First-principles data

| Crystal | Space group | System | Functional | Remark | Result | experiment |
|---|---|---|---|---|---|---|
| NiCuSb | F-43m | - | DFT (r2SCAN) | - | ρ 8.398 g/cm3; average nearest-neighbor distance 2.502 Å; a 5.779 Å; average nearest-neighbor distance at the 4-coordinate Cu site 2.502 Å | - |
| Co2TaMg | P4/mmm | - | DFT-PBEsol | - | volume per atom 14 A^3/atom | - |
| marcasite-type RuAs2 | Pnnm | ε = +3% along [001], all other strain components zero | DFT-PBEsol | - | computed bandgap 0.4 eV | unstrained RuAs2 (Pnnm): band gap = 0.8 eV (powder, 300 K, optical reflectance) |
| AgAt | F-43m | - | TASK | - | computed bandgap 1.8 eV | - |
| Al6P2As3Sb | P-4m2 | - | DFT (r2SCAN) | - | ρ 3.423 g/cm3; average nearest-neighbor distance 2.446 Å; a 4.027 Å; c 17.06 Å; average nearest-neighbor distance at the 4-coordinate Al site 2.466 Å | - |
| Ru2Ni2Sr2Si3Ge | C2 | under biaxial strain of -1.5% in the (001) plane | DFT (r2SCAN) | - | maximum first-shell Ru–neighbour separation r_max 2.411 Å; (001) out-of-plane strain 0.660 % | - |
| Mo2WTaS8 | P3m1 | under biaxial strain of +1.5% in the (0001) plane | LAK | - | N(E) within ~0.4 eV of E_F 0.176 states/eV per atom | - |
| HfZrS3Te | Cm | +1.5% biaxial strain in the (100) plane, other dimensions held | HSE06+D3(BJ) | - | computed bandgap 0.5 eV | - |
| NaKRbSb | P6_3mc | - | BLYP | - | Θ_D (elastic) 154.6 K | - |
| PtTeI2 | P21/m | - | rev-vdW-DF2 | - | ΔH_f -0.4 eV/atom | - |
| In4AlAs5 | I-4m2 | - | MACE-MPA-0+D3(BJ) (machine-learned potential) | without LO-TO splitting | highest Γ-point phonon frequency 332 1/cm | - |
| GaNi2Sc3 | P4/mmm | - | DFT (r2SCAN) | - | ΔH_f -0.6 eV/atom | - |
| TiBaP2S8 | P-3 | under biaxial strain of +4.5% in the (0001) plane | PET-OMat-S+D3(BJ) (machine-learned potential) | - | strain energy E_s 21.66 meV per atom; average in-plane normal stress (+ tensile, − compressive) 3.321 GPa | - |
| BaCu2HfS4 | I222 | +1.2% uniaxial strain along [100] | AM05 | - | volume per atom 23 A^3/atom | - |
| double perovskite La2MgGeO6 | - | - | DFT-PBEsol | - | ΔH_f -2.9 eV/atom | - |
| Zn3TaVO8 | Cmc21 | - | DFT-PBEsol | - | longitudinal wave velocity of the polycrystalline aggregate 5.301 km/s; aggregate shear-wave velocity V_S 2.583 km/s; Θ_D (elastic) 381.9 K | - |
| VF5 | Cc | at 0.5 GPa | rVV10 | without LO-TO splitting | highest Γ-point phonon frequency 798 1/cm | - |
| AuAg2RbS2 | C2/m | - | PET-OMat-S (machine-learned potential) | - | Hill-averaged shear modulus G_H 5.01 GPa; Young's modulus (Voigt–Reuss–Hill average) 12.89 GPa; ν_VRH 0.288; longitudinal wave velocity of the polycrystalline aggregate 1.826 km/s; aggregate shear-wave velocity V_S 0.997 km/s; Θ_D (elastic) 105.5 K | - |
| GaInN2 | P3m1 | -2% [0001] uniaxial strain | DFT (r2SCAN) | - | strain energy E_s 4.760 meV per atom; axial stress under uniaxial loading (tensile positive) -5.255 GPa | - |
| GaLaSi | C2/m | - | hybrid DFT (HSE06) | - | volume per atom 22 A^3/atom | - |
| SnVHfS6 | R3 | - | rVV10 | - | minimum optical phonon frequency ω_min at the Γ point (imaginary modes negative) 54.18 1/cm | - |
| hexagonal VSi2 | - | under biaxial strain of -1% in the (11-20) plane | hybrid DFT (HSE06) | - | minimum optical phonon frequency ω_min at the Γ point (imaginary modes negative) 166.5 1/cm | - |
| CuLaO3 | R-3c | - | WC | - | N(E) within ~0.4 eV of E_F 0.273 states/eV per atom | - |
| Au2PtBa3Sb3 | R32 | cell parameters taken from Ba3PtAu2As3 | DFT (r2SCAN) | - | N(E) within ~0.2 eV of E_F 0.179 states/eV per atom | - |